Calculated properties

Na2GaIO6 (R3) / r²SCAN / theoretical bandgap energy 3.30 eV
Hg36O35(O3) (P1) / HSE06 / theoretical bandgap energy 2.91 eV
Mg3Mo2O9 (Pnma) / HSE06 / theoretical bandgap energy 5.02 eV
As2S11 (P1) / r²SCAN+D4 / theoretical bandgap energy 2.24 eV
Cu7Mo3O15(ClO4)(OH) (P1) / HSE06 / theoretical bandgap energy 2.74 eV
ZnSnF4 (C2/c) / HSE06 / theoretical bandgap energy 4.11 eV
KZr3N4 (R-3m) / r²SCAN / theoretical bandgap energy 0.00 eV
RbGdSi(CN2)4 (I-4) / r²SCAN+rVV10 / theoretical bandgap energy 4.12 eV
Ti30Nb6WN39 (P-31m) / r²SCAN / theoretical bandgap energy 0.00 eV
Rb3Mg3CH3Br8 (Ama2) / HSE06 / theoretical bandgap energy 4.56 eV
GaSnTaO6 (P4_2nm) / HSE06 / theoretical bandgap energy 3.95 eV
KSrCaNF2 (P3m1) / r²SCAN / theoretical bandgap energy 1.81 eV
rock salt sodium fluoride / HSE06 / theoretical bandgap energy 8.73 eV [experiment: band gap = 11.5 eV (approximate)]
ordered Mg0.75Cd0.25Te (P-43m) / HSE06 / theoretical bandgap energy 2.76 eV [experiment: Mg0.75Cd0.25Te (alloy, F-43m): band gap = 2.8 eV (film)]
Sr2Ag3Se4 (P-3m1) / r²SCAN / theoretical bandgap energy 0.00 eV
Sc2As (P4/nmm) / r²SCAN / theoretical bandgap energy 0.00 eV
Ag7ZnGa7RhTe4S12 (P1) / HSE06 / theoretical bandgap energy 1.22 eV
Ba2LuBO2N2 (C2/m) / HSEsol / theoretical bandgap energy 4.02 eV
orthorhombic silicon disulfide / HSE06 / theoretical bandgap energy 3.87 eV
Sr2CaAl2As2P2 (C2/c), start: r²SCAN / GW (G0W0@r²SCAN) / theoretical bandgap energy 2.35 eV
Cu2Ti3O7 (P2_1/c) / HSE06 / theoretical bandgap energy 2.65 eV
Li2CuAl3Ge6N12 (Pc) / HSE06 / theoretical bandgap energy 2.83 eV
SrLaYScO5Cl (P4/nmm) / r²SCAN+rVV10 / theoretical bandgap energy 4.35 eV
CrB-type yttrium monosilicide (Cmcm) / PBEsol / theoretical bandgap energy 0.00 eV [experiment: band gap = 0 eV (metallic, no gap)]